First-principles data

According to r2SCAN, the gadolinium iron oxide GdFe3O6 [P2_1/c, #14] has a volume per atom of 11.1 Å3/atom. According to r2SCAN, KAsS2 [C2/c] has a r2SCAN electronic dielectric constant of 5.17. According to HSE06, Cu2Ti5Nb4O21 [C2] has a volume per atom of 12.6 Å3/atom. According to r2SCAN+U, the sodium titanium oxide Na2Ti3O7 [P2_1/m, #11] has a volume per atom of 12.1 Å3/atom. In the lab, it shows a volume of 12.16 Å³/atom (diffraction).